Crystal	Symmetry	System	Functional	Result	expt.
Mn-Cu-Ga compound MnCuGa	#194	-	PBEsol+DMFT at 600 K with a fixed double counting, paramagnetic	paramagnetic DMFT band gap 0.0 eV; largest equal-time local moment ⟨m_z²⟩^(1/2) from dynamical mean-field theory (DMFT) 3.53 Bohr magnetons; largest persistent on-site moment along one axis in the paramagnetic DMFT solution 3.34 Bohr magnetons	-
MnP-type FeAs	#62	-	PBEsol+DMFT at 600 K with a fixed double counting, paramagnetic	paramagnetic DMFT band gap 0.0 eV; correlation-induced mass enhancement calculated with DMFT 2.00; DMFT electronic specific heat coefficient per formula unit 16.7 mJ/(mol K²); largest equal-time local moment ⟨m_z²⟩^(1/2) from dynamical mean-field theory (DMFT) 1.85 Bohr magnetons; largest persistent on-site moment along one axis in the paramagnetic DMFT solution 0.71 Bohr magnetons	band gap = 0 eV (metallic, no gap)
MgFePt6	P4/mmm	-	PBEsol+DMFT at 600 K with a fixed double counting, paramagnetic	paramagnetic DMFT band gap 0.0 eV; largest equal-time local moment ⟨m_z²⟩^(1/2) from dynamical mean-field theory (DMFT) 3.04 Bohr magnetons; local magnetic moment at long times in dynamical mean-field theory 2.89 Bohr magnetons	-
Ti-Ni compound Ti7Ni3	#186	-	r2SCAN+DMFT at 600 K with a fixed double counting, paramagnetic	paramagnetic DMFT band gap 0.0 eV; correlation-induced mass enhancement calculated with DMFT 1.16; DMFT electronic specific heat coefficient per formula unit 31.5 mJ/(mol K²); DMFT instantaneous local magnetic moment 1.623 Bohr magnetons; local magnetic moment at long times in dynamical mean-field theory 0.16 Bohr magnetons	-
Fe6Ge2B	#189	double counting: fixed, kelvin: 600	r2SCAN+DMFT at 600 K with a fixed double counting, paramagnetic	paramagnetic DMFT band gap 0.0 eV; largest persistent on-site moment along one axis in the paramagnetic DMFT solution 1.64 Bohr magnetons	-
cerium ruthenium germanide (CeRuGe5)	#140	-	r2SCAN+DMFT at 600 K with a fixed double counting and no 4f levels on trivalent Ce, paramagnetic	paramagnetic DMFT band gap 0.0 eV; DMFT instantaneous local magnetic moment 1.461 Bohr magnetons; correlation-induced mass enhancement calculated with DMFT 1.02; local magnetic moment at long times in dynamical mean-field theory 0.02 Bohr magnetons; DMFT electronic specific heat coefficient per formula unit 5.1 mJ/(mol K²)	-
Ti3CSb	Imma	double counting: fixed, bands: r2scan, kelvin: 600	r2SCAN+DMFT at 600 K with a fixed double counting, paramagnetic	paramagnetic DMFT band gap 0.0 eV; correlation-induced mass enhancement calculated with DMFT 1.19; DMFT electronic specific heat coefficient per formula unit 8.6 mJ/(mol K²); largest persistent on-site moment along one axis in the paramagnetic DMFT solution 0.12 Bohr magnetons; largest equal-time local moment ⟨m_z²⟩^(1/2) from dynamical mean-field theory (DMFT) 1.59 Bohr magnetons	-
Ti-W-Bi compound Ti4WBi2	#140	-	r2SCAN+DMFT at 600 K with a fixed double counting, paramagnetic	paramagnetic DMFT band gap 0.0 eV; correlation-induced mass enhancement calculated with DMFT 1.23; DMFT electronic specific heat coefficient per formula unit 8.4 mJ/(mol K²); largest equal-time local moment ⟨m_z²⟩^(1/2) from dynamical mean-field theory (DMFT) 1.62 Bohr magnetons; largest persistent on-site moment along one axis in the paramagnetic DMFT solution 0.16 Bohr magnetons	-
TcSi	P213	-	r2SCAN+DMFT at 600 K with a fixed double counting, paramagnetic	paramagnetic DMFT band gap 0.0 eV; correlation-induced mass enhancement calculated with DMFT 1.16; DMFT electronic specific heat coefficient per formula unit 3.5 mJ/(mol K²); largest equal-time local moment ⟨m_z²⟩^(1/2) from dynamical mean-field theory (DMFT) 1.64 Bohr magnetons; largest persistent on-site moment along one axis in the paramagnetic DMFT solution 0.13 Bohr magnetons	-
titanium iridium nitride (Ti3IrN)	#74	-	PBEsol+DMFT at 600 K with a fixed double counting, paramagnetic	paramagnetic DMFT band gap 0.0 eV; correlation-induced mass enhancement calculated with DMFT 1.14; DMFT electronic specific heat coefficient per formula unit 5.6 mJ/(mol K²); largest equal-time local moment ⟨m_z²⟩^(1/2) from dynamical mean-field theory (DMFT) 1.55 Bohr magnetons; largest persistent on-site moment along one axis in the paramagnetic DMFT solution 0.10 Bohr magnetons	-
Co-Ir compound Co13Ir2	#2	-	r2SCAN+DMFT at 600 K with a fixed double counting, paramagnetic	paramagnetic DMFT band gap 0.0 eV; largest equal-time local moment ⟨m_z²⟩^(1/2) from dynamical mean-field theory (DMFT) 1.57 Bohr magnetons; largest persistent on-site moment along one axis in the paramagnetic DMFT solution 0.59 Bohr magnetons	-
titanium gallium carbide (Ti6Ga2C)	#123	-	PBEsol+DMFT at 600 K with a fixed double counting, paramagnetic	paramagnetic DMFT band gap 0.0 eV; correlation-induced mass enhancement calculated with DMFT 1.29; DMFT electronic specific heat coefficient per formula unit 33.0 mJ/(mol K²); DMFT instantaneous local magnetic moment 1.676 Bohr magnetons; local magnetic moment at long times in dynamical mean-field theory 0.34 Bohr magnetons	-